DFT results

AuBiTe [C2/c], +2.4% biaxial strain in the (001) plane
functional: HSE06
volume: 30.7 A^3/atom

HfZr4C4 [#87]
functional: PET-OMAD-S (machine-learned potential)
volume: 14.1 A^3/atom

Co3FeSi2 [#8], Cm ordering, 53% unlike pairs
functional: r²SCAN
remark: doubtful
volume: 10.7 A^3/atom

Sc2Co3Si [P63/mmc]
functional: SOGGA
volume: 13.0 A^3/atom
lab value: volume = 13.96 Å³/atom (diffraction)

Mg4SSe2Te [Fmm2]
functional: BLYP
volume: 28.4 A^3/atom

Mo2W2Se3Te5 [#156], ε_biax = -4.5% in the (0001) plane
functional: r²SCAN+rVV10
volume: 22.2 A^3/atom

FeNi3 [#59], ε_biax = -2% in the (001) plane
functional: SevenNet-0 (machine-learned potential)
volume: 10.7 A^3/atom
lab value: unstrained FeNi3 (Pm-3m): volume = 11.14 Å³/atom (diffraction)

KScS2O8 [#12]
functional: r²SCAN
volume: 14.7 A^3/atom

rhenium diboride [#194]
functional: PBEsol
volume: 8.8 A^3/atom

ordered Sn0.375Si0.625C [#156], at a pressure of 0.5 GPa
functional: rev-vdW-DF2
volume: 13.2 A^3/atom

Pt2Mo [#71], ε_biax = -1% in the (010) plane
functional: MEAM (force field)
volume: 14.8 A^3/atom
lab value: unstrained Pt2Mo (Immm): volume = 14.77 Å³/atom (diffraction)

Sc4AsTe2Se [I4/mmm]
functional: r²SCAN
volume: 23.4 A^3/atom

mercury(II) oxide [#186]
functional: rev-vdW-DF2
remark: doubtful
volume: 17.9 A^3/atom
lab value: HgO (Imm2): volume = 16.13 Å³/atom (diffraction)

SnTi2 [#194], +3% [11-20] uniaxial strain
functional: r²SCAN
volume: 18.4 A^3/atom
lab value: unstrained SnTi2 (P63/mmc): volume = 17.81 Å³/atom (diffraction)

BaAgInGa2 [Imm2]
functional: r²SCAN
volume: 24.6 A^3/atom

Y2CrAlO6 [P4/mmm]
functional: HSE06
remark: not the ground state
volume: 10.4 A^3/atom

Nb2WGe2 [P4/mbm]
functional: PET-OMat-S (machine-learned potential)
volume: 16.5 A^3/atom

VMo2Nb3C2N4 [#8]
functional: HSE06
volume: 10.2 A^3/atom

ZrTi2Se2Te4 [#156], ε_biax = -0.8% in the (0001) plane
functional: rVV10
volume: 27.8 A^3/atom

CsKInBi [R3m], at 2 GPa
functional: LAK
volume: 41.1 A^3/atom

Ge3Si2C [#8], at a pressure of 6 GPa
functional: PBEsol
volume: 16.7 A^3/atom

HfRb4S4 [#121]
functional: LDA
remark: doubtful: it relaxed to a cell whose proportions differ from the given one's by over 8%
volume: 38.5 A^3/atom

Ti2N2Se [#164]
functional: r²SCAN
volume: 12.8 A^3/atom

Cu3IrIn8 [Pm-3m]
functional: r²SCAN
volume: 21.0 A^3/atom